Benchmark for MnCrO4 (Cmcm)

Volume
- expt.: 12.84 Å³/atom (298 K, diffraction)
- calculated, r2SCAN+rVV10: 11.82 Å³/atom
- calculated, DFT (r2SCAN): 12.2 Å³/atom
- calculated, r2SCAN+U: 12.66 Å³/atom
- calculated, PBE+U: 13.6 Å³/atom
- calculated, DFT (PBE): 12.42 Å³/atom